| compound | space group | case | measured | functional | remark | result |
|---|---|---|---|---|---|---|
| Heusler Co2MnSi | Fm-3m, cubic | - | - | GGA-PBE | doubtful | average DOS within approximately ±0.2 eV of the Fermi level 0.289 states/eV per atom; degree of spin polarisation around EF 99.33 % |
| InGaAl4As6 | P2, monoclinic | - | - | DFT-LDA | - | calculated widest band gap in the vicinity of the Fermi level 1.038 eV; calculated gap between the highest occupied and lowest unoccupied levels 1.038 eV |
| Ge2Si | P3m1, trigonal | neutral Va_{Ge} center (site 8 of 8), 36 atoms per supercell | - | HSE | - | calculated gap between the highest occupied and lowest unoccupied levels 0.000 eV |
| anatase-type ZrO2(001) surface | I41/amd, tetragonal | film 10.8 angstroms in thickness | bulk ZrO2 (monoclinic, P21/c): smallest direct gap 5.3 eV (electron energy loss spectroscopy) | HSE06@PBE | - | calculated lowest direct band-gap energy E_dir 5.250 eV |
| Ge2Sc2Te5 | P-3m1, trigonal | neutral Va_{Ge} center, 36 atoms per supercell | - | rVV10 | - | mean outward relaxation of the nearest neighbours around the defect -0.007 Å; largest host-atom relaxation distance 0.305 Å |
| Fe4Co2NiPd | Pmma, orthorhombic | - | - | PET-OMat-S (machine-learned potential) | doubtful: it relaxed to a cell whose proportions differ from the given one's by over 8% | formation energy 0.0 eV per atom |
| Mg4TeSe3(11-20) surface | R3m, rhombohedral | film 4.3 angstroms in thickness | - | SCAN | - | electron affinity 3.0 eV |
| ScInAlN3 | P3m1, trigonal | neutral H_{i} center, 24 atoms per supercell | - | r²SCAN | doubtful | net spin magnetic moment per cell 0.125 μ_B; maximum local spin moment 0.023 μ_B |
| HfZrO4 | I41/a, tetragonal | neutral Zr_{Hf} center, 24 atoms per supercell | - | GGA-PBE | - | calculated widest band gap in the vicinity of the Fermi level 4.207 eV; calculated gap between the highest occupied and lowest unoccupied levels 4.207 eV |
| ThCr2Si2-type BaPd2As2(100) surface | I4/mmm, tetragonal | film 9.0 angstroms in thickness | - | PW91 | - | work function 3.5 eV |
| Ti2CN(10-10) surface | R-3m, rhombohedral | film 5.2 angstroms in thickness | - | GGA-PBE | doubtful: it includes the strain energy of another functional's geometry | γ_surf 3.6 J m⁻² |
| NaLiNb2O6 | R3, rhombohedral | Zn_{Li} center, site fraction 1/4 | - | GGA-PBEsol | - | calculated widest band gap in the vicinity of the Fermi level 2.610 eV; calculated gap between the highest occupied and lowest unoccupied levels 0.000 eV |
| HgZnS2 | P3m1, trigonal | - | - | GGA-PBE | - | a-axis lattice constant 4.022 Å; c lattice constant 6.686 Å; crystallographic density Dx 5.851 g/cm^3; mean nearest-neighbour distance 2.419 Å; minimum interatomic distance 2.347 Å |
| K2SbNbO6 | Pmm2 | neutral K vacancy, 40-atom cell, from the pure elements | - | r2SCAN+rVV10 | doubtful: it includes the strain energy of another functional's geometry | E_f 5.3 eV |
| Ta2NbSi6(001) surface | C222, orthorhombic | film 13.2 angstroms in thickness | - | SevenNet-0 (machine-learned potential) | - | γ_surf 1.6 J m⁻² |
| NiPdGe2 | Pmn21, orthorhombic | - | - | MACE-MPA-0 (machine-learned potential) | - | formation energy -0.3 eV per atom |
| Hf5Ge3 | P63/mcm | Al substituting for Ge, 8.33% Al | - | GGA-PBE | - | average DOS within approximately ±0.4 eV of the Fermi level 0.517 states/eV per atom |
| LaBC | I4mm | (100) surface, 9.9 Å film | - | r²SCAN | - | E_vac − E_VBM 2.4 eV |
| Pt2Pd6SiGe7 | Cm, monoclinic | - | - | GGA-PBE | - | average DOS within approximately ±0.4 eV of the Fermi level 0.289 states/eV per atom |
| ZrSnS2Se2 | Pm | - | - | PBE+D3(BJ) | - | mean interlayer d-spacing 5.941 Å |
| TaNbC2 | P4/mmm, tetragonal | Ti_{Ta} center, 12.5% Ti-doped | - | GGA-PBEsol | - | average DOS within approximately ±0.4 eV of the Fermi level 0.331 states/eV per atom |
| FeSi-type RuSi | P213 | neutral Si vacancy, 32-atom cell | - | DFT-LDA | - | mean outward relaxation of the nearest neighbours around the defect -0.042 Å; largest host-atom relaxation distance 0.106 Å |
| SnGeSSe | Pm, monoclinic | two-dimensional (2D) nanosheet, number of layers: 2 | - | DFT-LDA | doubtful | electron effective mass 0.48 m_0 |
| pyrite-type IrTe2(001) surface | - | film 6.5 angstroms in thickness | - | vdW-DF-cx | doubtful: it includes the strain energy of another functional's geometry | γ_surf 0.9 J m⁻² |
| antifluorite K2OsBr6 | - | - | - | SCAN | - | average DOS within approximately ±0.4 eV of the Fermi level 0.374 states/eV per atom; degree of spin polarisation around EF -97.63 %; maximum local spin moment 1.418 μ_B |
| SnGe3 | Fmm2 | neutral Ge vacancy (next to 3 Ge and 1 Sn), 32-atom cell | - | GGA-PBE | doubtful: a label or description may not fit the structure that was computed | average DOS within approximately ±0.4 eV of the Fermi level 0.202 states/eV per atom |
| GeCSi2O8 | P3, trigonal | - | - | MS2 | doubtful: it includes the strain energy of another functional's geometry | formation energy -1.9 eV per atom |
| BaGa2As2 | P21/c | - | - | HSE06@PBE | - | calculated lowest direct band-gap energy E_dir 1.785 eV |
| ReSSe | P-1 | sheet, 1 layer | bulk ReSSe (alloy, P-1): optical gap 1.39 eV (exciton peak in optical absorption) | rev-vdW-DF2 | - | calculated energy gap 1.4 eV |
| Hf3Se4Te2 | P-3m1, trigonal | S_{Te} center, site fraction 1/8 | - | PBE+D3(BJ) | - | average DOS within approximately ±0.4 eV of the Fermi level 0.175 states/eV per atom |
| thenardite (Na2SO4) | Fddd, orthorhombic | neutral Va_{S} center, 28 atoms per supercell | - | HSE06@PBE | - | calculated gap between the highest occupied and lowest unoccupied levels 3.112 eV; net spin magnetic moment per cell 6 μ_B; maximum local spin moment 0.911 μ_B |
| Si | Ia-3 | neutral Si vacancy, 32-atom cell, from the pure elements | Si (Fd-3m): vacancy formation energy 3.6 eV (error 0.5 eV) | GFN1-xTB (tight binding) | - | E_f 1.3 eV |